DFT results

NiAs-type chromium antimonide(10-10), 10.4 Å film | DFT (PBE) (remark: doubtful: a reported test of magnetic order or of stability may not show what is said of it) | net spin moment 1.48 μB/atom
Sr5Al9 [R-3m, No. 166] | DFT (PBE) | a 5.870 Å | c-axis lattice parameter 35.74 Å | mass per unit volume 3.181 g cm⁻³ | mean NN distance 2.980 Å | average bond length from Sr to its 14 closest atoms 3.544 Å [expt.: a = 5.881, c = 35.71 Å (diffraction)]
Mo (molybdenum), (001) facet, 9.5 Å film | DFT (PBE) | average DOS within approximately ±0.2 eV of the Fermi level 0.960 states/eV per atom
zinc blende aluminum phosphide(110) [F-43m, No. 216], 11.7 Å film | PBE0@PBE | calculated minimum direct energy gap 3.137 eV [expt.: bulk AlP (F-43m): smallest direct gap 3.62 eV (experimental value from Madelung's handbook)]
1T-PtSSe, 2D form, 4 layers | rev-vdW-DF2 (remark: doubtful) | conduction band minimum below the vacuum level 5.89 eV
CdZnF4 [Cmmm], (100) surface, 13.9 Å film | DFT (PBE) | conduction band minimum below the vacuum level 5.87 eV
Sr2HfSnO6 [I4/m] | r2SCAN meta-GGA | formation energy -3.14 eV atom⁻¹
Ge (germanium), (110) facet, 8.1 Å film, hydrogen-capped | AM05 | VBM depth below vacuum 4.35 eV
NbMn(010) [Cmmm, No. 65], 6.7 Å film | DFT (PBEsol) | net spin moment 0.51 μB/atom
2H-tungsten disulfide, 2D form, 1 layer | DFT-LDA | conduction band minimum below the vacuum level 3.92 eV [expt.: WS2 (R3m): electron affinity 3.62 eV (film, 1 layer, inverse photoemission with UPS)]
graphite (carbon) [P6_3/mmc, No. 194], substitutional Si dopant (Si_C) (site 1 of 2), 1 in 36 | HSEsol (remark: doubtful: the step to a band edge, which was taken from another method's bands, may not hold here) | calculated energy of the lowest unoccupied state relative to the highest occupied state 0.000 eV
Al4As2PSb [Pm, No. 6] | DFT (PBE) | mass per unit volume 3.493 g cm⁻³ | mean NN distance 2.468 Å | a 7.101 Å | unit-cell parameter b 4.101 Å | c-axis lattice parameter 7.109 Å | conventional unit-cell parameter β 109.4 degrees
orthorhombic germanium monosulfide, 2D form, 3 layers | DFT-LDA | VBM depth below vacuum 5.12 eV [expt.: GeS (orthorhombic layered, Pnma): ionisation energy 5.74 eV (XPS)]
V2HfTa2C5 [Immm, No. 71] | r2SCAN meta-GGA | average DOS within approximately ±0.2 eV of the Fermi level 0.349 states/eV per atom
wurtzite mercury telluride(10-10), 16.0 Å film | PBEsol+D3 | calculated minimum direct energy gap 0.693 eV [expt.: bulk HgTe (zincblende, F-43m): band gap 0.0 eV (298 K, zero-gap, direct)]
Al4SiO8 [C2/m, No. 12] | DFT-LDA | hole conductivity effective mass (directional harmonic mean) 7.045 m0
LaY(10-10) [P6_3/mmc, No. 194], 6.4 Å film | DFT (PBEsol) | average DOS within approximately ±0.2 eV of the Fermi level 1.578 states/eV per atom
orthorhombic BaBr2 [Pnma] | r2SCAN meta-GGA | a 8.318 Å | unit-cell parameter b 4.988 Å | c-axis lattice parameter 9.980 Å [expt.: a = 8.276, b = 4.956, c = 9.919 Å (diffraction, on the paper's own axes)]
FeNiB2 [Pmn2_1, No. 31], B-site S (S_B) (next to 2 B, 3 Fe and 4 Ni), 1 in 16 | MACE-MPA-0 (machine-learned potential) | substitutional energy 2.22 eV
LuBiV2O8 [I-4] | DFT (PBE) (remark: doubtful) | average electron effective mass 2.38 m0
beta-lead(II) oxide, Pb-site In (In_Pb), 1 in 16 | rVV10 | total magnetic moment per cell 1 μB | largest local magnetic moment (spin contribution) 0.089 μB
Pb3SSeTe(010) [Imm2, No. 44], 6.3 Å film | HSE06@PBE | conduction band minimum below the vacuum level 3.04 eV
zinc-blende ZnS [F-43m], (110) surface, 9.5 Å film | DFT (PBEsol) | mean NN distance 2.277 Å | vertical distance between the film's topmost and bottommost nuclei 7.857 Å | smallest interatomic separation 2.243 Å
Cs2Y2Cd2TeSe5 [Amm2, No. 38] | PET-OMat-S+D3(BJ) (machine-learned potential) | formation energy -1.32 eV atom⁻¹